DFT results

Li3Mn8Al5 (Pm-3m) by DFT-r2SCAN -> V/N 14.3 Å3/atom
Ge2O3(TeO3) (Cm) by DFT-r2SCAN -> V/N 11.3 Å3/atom
MgMn2Pd3 (Cmme) by DFT-r2SCAN -> V/N 15.1 Å3/atom
Zn2V2O7 (P-1) by DFT-r2SCAN -> V/N 11.6 Å3/atom [observed: Zn2V2O7 (C2/m): volume 12.71 Å³/atom (diffraction)]
Sc3BSe6 (P31m) by r2SCAN+rVV10 -> V/N 22.6 Å3/atom
SrB2O3(OH)2 (P21/c) by optB86b-vdW -> V/N 8.8 Å3/atom
LaAlGe3 (R-3m) by DFT-r2SCAN -> V/N 23.8 Å3/atom
IrWO5 (P-1) by r2SCAN+rVV10 -> V/N 11.1 Å3/atom
La2CoSb3 (P4/nmm) by r2SCAN+rVV10 -> V/N 27.8 Å3/atom
Zn7FeScO10 (Pm) by r2SCAN+U -> V/N 11.7 Å3/atom
Ba3MoOSe4 (Pnma) by DFT-r2SCAN -> V/N 29.6 Å3/atom
Mg5P3I (Pmma) by DFT-r2SCAN -> V/N 25.5 Å3/atom